First-principles data

| Formula | Symmetry | System | Method | Remark | Result | expt. |
|---|---|---|---|---|---|---|
| trigonal ScLaAl$_{2}$Si$_{2}$ | #164 | - | GGA-PBEsol | - | electronic density of states near the Fermi level (within about 0.2 eV) 0.317 states/eV per atom; isotropic shear modulus μ (Hill approximation) 58.59 GPa; isotropic Young's modulus in the Voigt–Reuss–Hill (VRH) scheme 143.4 GPa; elastic tensor component C$_{11}$ 191.1 GPa; elastic tensor component C$_{12}$ 73.48 GPa; elastic tensor component C$_{13}$ 49.28 GPa | - |
| triclinic CsRb$_{3}$As$_{4}$H$_{4}$ | #1 | - | SOGGA11-X | doubtful: it includes the strain energy of another functional's geometry | enthalpy of mixing ΔH$_{mix}$ from the C2/m end members CsAsH and RbAsH 4.866 meV atom⁻¹ | - |
| orthorhombic Ag$_{4}$Li$_{2}$InGa | #65 | fixed Ag$_{4}$Zn$_{2}$InGa cell | GGA-PBEsol | - | lowest Γ-point phonon frequency excluding acoustic modes (imaginary reported as negative) 51.71 cm-1 | - |
| layered lithium niobite | - | (11$\bar{2}$0)-plane biaxial strain: +2.4% | GGA-PBEsol | - | V/N 10 Å³ per atom | unstrained LiNbO2 (P63/mmc): volume = 9.66 Å³/atom (diffraction) |